DFT results

| Crystal | Symmetry | experiment | Method | Bulk modulus [GPa] |
|---|---|---|---|---|
| wurtzite aluminum nitride | No. 186 | bulk modulus 202 GPa (wurtzite) | r2SCAN | 210 |
| rhombohedral bismuth telluride | No. 166 | bulk modulus 37.4 GPa (at room temperature) | r2SCANh | 20 |
| antifluorite diberyllium boride | - | bulk modulus 124 GPa (298 K, adiabatic) | PBE+D3 | 156 |
| Bi12TiO20 | I23 | - | revPBE+D3 | 60 |